Compound; Symmetry; System; Method; Remark; Volume per atom [Å^3/atom]; experiment
orthorhombic Sc₂S₂Se; Immm; -; PBEsol; -; 22.0; -
trigonal Hf₂Nb₂CN; P3m1; -; OFR2; -; 14.6; -
Hf2ZrTiSe8; P2; -0.8% biaxial strain in the (100) plane; rev-vdW-DF2; -; 23.8; -
orthorhombic NaLi₂Ba₃SbBi₂; Ima2; -; SevenNet-l3i5 (machine-learned potential); -; 34.9; -
monoclinic CuPd₄Se; C2/m; -; MACE-MPA-0 (machine-learned potential); -; 15.3; -
TiAu4; I4/m; -; HSE06; -; 16.9; -
Sr2UCdO6; Fm-3m; -; SevenNet-l3i5 (machine-learned potential); -; 16.0; -
hexagonal NaAuTe; P6₃/mmc; -; LDA; -; 24.7; volume 25.54 Å³/atom (diffraction)
LiSc4Ir2; R-3m; -; r2SCAN; -; 19.1; -
Sc3Tl; Pm-3m; -; PBEsol; -; 22.3; -
tetragonal CaCrRh₂; P4/mmm; at 3 GPa; LDA; doubtful; 14.8; -
orthorhombic MnPdPtNi; Pmmm; -; PBEsol; -; 13.2; -